First-principles data

With r2SCAN+rVV10, we obtain for SrBaNI in P2/m an average volume per atom of 29.1 Å^3/atom.

Calculations on OsSr$_{2}$N$_{3}$ in Imm2 with rev-vdW-DF2 yield an average volume per atom of 16.1 Å^3/atom.

Calculations on Cr$_{3}$GeC in Cmcm (spin-restricted) with r2SCAN yield an average volume per atom of 11.0 Å^3/atom.

With B3LYP, we obtain for WNb$_{5}$ in Cmmm an average volume per atom of 17.9 Å^3/atom.

Calculations on TlCl in Fm-3m with r2SCAN yield an average volume per atom of 33.3 Å^3/atom. When TlCl (Pm-3m) is measured, the volume is 29.68 Å³/atom (diffraction).

Calculations on C16 Al$_{2}$Cu with r2SCAN+rVV10 yield an average volume per atom of 14.3 Å^3/atom. Experiment gives it a volume of 14.96 Å³/atom (diffraction).

Calculations on Nb$_{2}$Ti in I4/mmm with r2SCAN yield an average volume per atom of 17.7 Å^3/atom.

Calculations on TiCuSb in F-43m with r2SCAN+rVV10 yield an average volume per atom of 18.6 Å^3/atom.